First-principles data

We ran r2SCAN+SOC on LaCo2Ge2 in I4/mmm and found that its volume is 17.0 Å³ per atom.

We ran DFT-HSE06 on WNbAl10 in P312 and found that its volume is 15.6 Å³ per atom.

When C49 hafnium digermanide ((010) in-plane biaxial strain of -1.5%) is calculated with DFT-r2SCAN, the volume is 17.5 Å³ per atom. As measured, unstrained HfGe2 (Cmcm) has a volume of 18.03 Å³/atom (diffraction).

We ran MS0 on GaPtV in P6_3/mmc (remark: not the ground state; doubtful) and found that its volume is 14.1 Å³ per atom.

We ran PET-OMat-S (machine-learned potential) on Ag2O in Cmcm and found that its volume is 16.5 Å³ per atom. Experimentally, Ag2O (Pn-3m) has a volume of 17.98 Å³/atom (diffraction).

When ordered VMo0.25W0.75 in Fmmm is calculated with r2SCAN+SOC, the volume is 14.5 Å³ per atom.

When MoPt5 in Cmmm is calculated with SevenNet-0 (machine-learned potential), the volume is 15.7 Å³ per atom.

We ran SCAN+rVV10 on indium(III) bromide in C2/m and found that its volume is 31.3 Å³ per atom. Measurements on InBr3 (C2/m) find a volume of 30.33 Å³/atom (diffraction).

We ran DFT-r2SCAN on PtSiTi in P6_3mc and found that its volume is 15.4 Å³ per atom.

When LaPdSi in P-6m2 (uniaxial strain ∥ [1-100]: +1.2%) is calculated with AM05, the volume is 21.7 Å³ per atom.

We ran DFT-r2SCAN on CuIn in P6_3/mmc (uniaxial strain ∥ [1-100]: -1.5%) and found that its volume is 18.5 Å³ per atom.

When Ba2MgSr in F-43m is calculated with LAK, the volume is 48.3 Å³ per atom.

When wurtz-kesterite copper zinc silicon sulfide is calculated with DFT (LDA), the volume is 17.1 Å³ per atom. When Cu2ZnSiS4 (Pmn21) is measured, the volume is 18.26 Å³/atom (296 K, diffraction).

We ran PET-OMat-S (machine-learned potential) on gadolinium nickel borocarbide in I4/mmm and found that its volume is 11.0 Å³ per atom.

When ordered In0.75Ga0.25As in P-4m2 ((110) in-plane biaxial strain of +1.5%) is calculated with PET-OMAD-S (machine-learned potential), the volume is 27.2 Å³ per atom.

When ordered Mg0.5Hg0.5SnAs2 in I-4 is calculated with HSEsol, the volume is 27.2 Å³ per atom.